Calculated properties

CoPd$_{2}$Ni [R3m] was studied in PET-OMat-S (machine-learned potential), where its bulk modulus equals 171 GPa.
Within MACE-MPA-0 (machine-learned potential), Ba4PtAg2 [C2/m] is found to have a bulk modulus of 18 GPa.
Ni2B [Fm-3m] was studied in PET-OMat-S (machine-learned potential), where its bulk modulus equals 225 GPa. When Ni2B (I4/mcm) is measured, the bulk modulus is 236.8 GPa (powder, high-pressure X-ray diffraction).
Within MACE-MPA-0 (machine-learned potential), V$_{2}$WSi$_{5}$Ge [C2] is found to have a bulk modulus of 230 GPa.
Within LDA, Al$_{3}$AsSb$_{2}$ [P6$_{3}$mc] is found to have a bulk modulus of 61 GPa.
Pt$_{4}$AgCu$_{5}$ [P4/mmm] was studied in GGA-PBEsol, where its bulk modulus equals 203 GPa.
TaAuZn$_{2}$ [Cmmm] was studied in r²SCAN, where its bulk modulus equals 153 GPa.
Co$_{2}$Pd$_{3}$Ni$_{4}$ [C2/m] was studied in PET-OMat-S (machine-learned potential), where its bulk modulus equals 178 GPa.
Within MACE-MPA-0 (machine-learned potential), Ti$_{5}$CrSi$_{2}$ [P$\bar{4}$m2] is found to have a bulk modulus of 172 GPa.
Within MACE-MPA-0 (machine-learned potential), Zr$_{2}$NbBi [P4/mmm] is found to have a bulk modulus of 82 GPa.
VWGe$_{4}$ [C2/m] was studied in PET-MAD-S 1.6 (machine-learned potential), where its bulk modulus equals 156 GPa.
Mg$_{3}$RhAg$_{2}$ [P4/mmm] was studied in PET-MAD-S 1.6 (machine-learned potential), where its bulk modulus equals 78 GPa.
Within SevenNet-l3i5 (machine-learned potential), Sr$_{2}$BaCd$_{3}$Pb$_{2}$Te$_{8}$ [C2/m] is found to have a bulk modulus of 35 GPa.
Nb2As3 [C2/m] was studied in PET-OMAD-S (machine-learned potential), where its bulk modulus equals 86 GPa.
Within SevenNet-l3i5 (machine-learned potential), Cd$_{4}$TeSe$_{2}$S [Cm] is found to have a bulk modulus of 44 GPa.
Within EAM (force field), Ni$_{5}$Cu$_{2}$Au$_{2}$ [Immm] is found to have a bulk modulus of 126 GPa.